GGA-PBE run on GeBrI, sheet, bilayer, 180° twist, I on top of I (remark: doubtful) finished: electron affinity χ = 4.47 eV
GGA-PBEsol run on Zn₂C₂Co₃Ni₃ in R-3m, 1/1 SL finished: heat of formation = -0.07 eV per atom
GGA-PBE run on Cu₄Ni₂IrCo in Pm, 1/1 SL finished: density ρ = 10.77 g/cc, mean NN distance = 2.529 angstrom, lattice parameter a = 4.420 angstrom, lattice parameter b = 2.582 angstrom, c = 8.413 angstrom, interaxial angle β in the conventional cell = 90.03 degrees
r²SCAN run on SnSe2, sheet finished: valence band maximum below the vacuum level = 6.34 eV
GGA-PBEsol run on ordered Cd₀.₅Hg₀.₅Se in P3m1, 2/2 SL finished: average volume per atom = 28.6 A^3/atom
GGA-PBE run on ZrTiNb2Si4 in Pmmn, 2 + 2 superlattice finished: avg. distance from Zr to its 12 NNs = 2.892 angstrom
MACE-MPA-0 (machine-learned potential) run on TiTaRu2 in P4/mmm finished: bulk modulus = 225 GPa
LDA run on NbZrCaBaO₆ in Cm, 1/1 SL (remark: doubtful) finished: density of electronic states g(E) within roughly 0.4 eV on either side of the Fermi level = 0.207 states/eV per atom
RPBE run on Ta₂TiHfN₄ in P2/m finished: density of electronic states g(E) within roughly 0.4 eV on either side of the Fermi level = 0.403 states/eV per atom
PET-MAD-S 1.6 (machine-learned potential) run on Mo₄WTa in Cmmm, 1/1 SL finished: heat of formation = -0.04 eV per atom
GGA-PBEsol run on chalcopyrite MgGeP₂ finished: effective mass of electrons = 0.35 m0
PBE+D3(BJ) run on InTe, sheet finished: valence band maximum below the vacuum level = 5.47 eV
LDA run on FeBiO₃ in R3c (remark: not the ground state) finished: density of electronic states g(E) within roughly 0.4 eV on either side of the Fermi level = 0.563 states/eV per atom, degree of spin polarisation around EF = -54.33 %, largest atomic spin magnetic moment = 3.095 μ_B; vs experiment: ordered moment = 3.8 μB (for Fe, approximate)
rev-vdW-DF2 run on MoTe₂, sheet, bilayer, 180° twist, Te on top of Te finished: binding energy per unit area between the two layers = 0.213 J m⁻²
LDA run on GeSc₂Se₂Te₂, sheet (remark: doubtful: the gap is so narrow that the bands may be crossed or inverted) finished: computed electronic band gap = 0.05 eV
SevenNet-0 (machine-learned potential) run on NiCoP₂ in P-3m1 finished: heat of formation = -0.52 eV per atom
r2SCAN+D3(BJ) run on CuAgTi₂ in P4mm finished: density of electronic states g(E) within roughly 0.4 eV on either side of the Fermi level = 0.544 states/eV per atom
GGA-PBE run on AlMgIr₂Y₂ in Pmma, 1/1 SL finished: average volume per atom = 19.2 A^3/atom
HSEsol run on MgCl₂, sheet, 2L, parallel, top-layer Cl over bottom-layer Mg finished: computed direct band gap = 7.228 eV
PBE+D3(BJ) run on TiSe₂, sheet, 2L, parallel, top-layer Se over bottom-layer Ti finished: binding energy per unit area between the two layers = 0.488 J m⁻²
GGA-PBEsol run on ordered MgS₀.₅Te₀.₅ in R3m (remark: doubtful) finished: directional harmonic mean hole mass ⟨1/mh*⟩⁻¹ = 0.423 m0
r2SCAN+D3(BJ) run on chalcopyrite InAgSe₂ finished: average volume per atom = 27.6 A^3/atom; vs experiment: volume = 27.27 Å³/atom (diffraction)
SevenNet-l3i5+D3(BJ) (machine-learned potential) run on GaAlIn₂O₆ in P-3m1, 2/2 SL finished: bulk modulus = 178 GPa
GGA-PBEsol run on CrZrN₂ in P4/mmm finished: computed electronic band gap = 0.00 eV
PBE+D3 run on CuAu-ordered GaP₀.₅As₀.₅ finished: directional harmonic mean hole mass ⟨1/mh*⟩⁻¹ = 0.150 m0
PBE+D3(BJ) run on Pt₃Se₄Te₂, sheet, 2L, parallel, top-layer Se over bottom-layer Pt (remark: doubtful) finished: work function Φ = 5.15 eV
GGA-PBE run on TaTiCo4Al2 in P4/mmm, 1 + 1 superlattice (remark: doubtful) finished: largest atomic spin magnetic moment = 0.000 μ_B, degree of spin polarisation around EF = 2.74 %
PET-OMat-S (machine-learned potential) run on MoWCSi in P3m1 finished: G_Hill = 139.5 GPa, VRH-averaged elastic modulus E = 354.8 GPa, elastic constant C11 = 390.2 GPa, elastic constant C12 = 191.7 GPa, elastic constant C13 = 176.6 GPa, elastic constant C33 = 462.1 GPa
HSE03 run on PrTaTe in P4/nmm finished: computed electronic band gap = 0.00 eV
GGA-PBE run on RuNiSi₄ in P4/nmm, 2/2 SL finished: average volume per atom = 14.4 A^3/atom
PET-MAD-S 1.6 (machine-learned potential) run on TiAg₄Se₄ in I-42m finished: heat of formation = -0.49 eV per atom
PBE+D3(BJ) run on MoSSe, sheet, double layer, interlayer rotation 180°, S at the Mo top site finished: lattice parameter a = 3.214 angstrom, mean NN distance = 2.446 angstrom, distance between the outermost atomic planes = 9.466 angstrom, distance between the centres of the two layers = 6.221 angstrom